DFT results

We ran r2SCAN+rVV10 on FeNaSe2 [C2/c] and found that its energy of formation is -0.76 eV per atom. We ran r2SCAN+rVV10 on PtSn3SiO4 [R3m] and found that its quadrupole splitting of ¹¹⁹Sn is 4.00 mm/s. Experimentally, GaS (P63/mmc) has a formation enthalpy of -210 kJ/mol (298 K). We ran r2SCAN+rVV10 on β-GaS and found that its energy of formation is -0.77 eV per atom. When NaYGeO4 [Pnma] is calculated with DFT-r2SCAN, the volume is 13.8 Å³ per atom. When Li5PS4Br2 [Pmn21] (temperature: 300) is calculated with Boltzmann equation in PET-MAD, on a structure that the potential relaxed and DFT didn't, the mean lattice thermal conductivity at 300 K by the Boltzmann equation in a learned potential is 2.14 W/(m K), the lattice thermal conductivity in its best direction at 300 K by the Boltzmann equation in a learned potential is 2.45 W/(m K), the lattice thermal conductivity in its worst direction at 300 K by the Boltzmann equation in a learned potential is 1.89 W/(m K), the ratio of the best direction's lattice thermal conductivity to the worst's at 300 K by the Boltzmann equation in a learned potential is 1.30, the mean lattice thermal conductivity with one isotope of each element at 300 K by the Boltzmann equation in a learned potential is 2.16 W/(m K) and the mean width of the phonons, as a share of their frequency, at 300 K by the Boltzmann equation in a learned potential is 2.6 %. When In2BaBr4 [P21/m] is calculated with r2SCAN+rVV10, the volume is 33.2 Å³ per atom. When ThPdLa2O6 [I4/mcm] (temperature: 300) is calculated with Boltzmann equation in PET-MAD, on a structure that the potential relaxed and DFT didn't, the mean lattice thermal conductivity at 300 K by the Boltzmann equation in a learned potential is 6.77 W/(m K), the lattice thermal conductivity in its best direction at 300 K by the Boltzmann equation in a learned potential is 7.86 W/(m K), the lattice thermal conductivity in its worst direction at 300 K by the Boltzmann equation in a learned potential is 4.57 W/(m K), the ratio of the best direction's lattice thermal conductivity to the worst's at 300 K by the Boltzmann equation in a learned potential is 1.72, the mean lattice thermal conductivity with one isotope of each element at 300 K by the Boltzmann equation in a learned potential is 6.82 W/(m K) and the mean width of the phonons, as a share of their frequency, at 300 K by the Boltzmann equation in a learned potential is 2.4 %. When LaCl2 [I4/mmm] is calculated with DFT-r2SCAN, the phonon-limited resistivity at 300 K along the best direction in r2SCAN is 23.97 μΩ cm, the ratio of the highest to the lowest resistivity by direction in r2SCAN is 57.91, the phonon-limited resistivity at 77 K by Ziman's formula in r2SCAN is 6.52 μΩ cm, the rise of the phonon-limited resistivity with temperature at 300 K in r2SCAN is 0.35 % per K, the Drude lifetime of the electrons at 300 K in r2SCAN is 17.6 fs and the plasma energy in r2SCAN is 2.79 eV.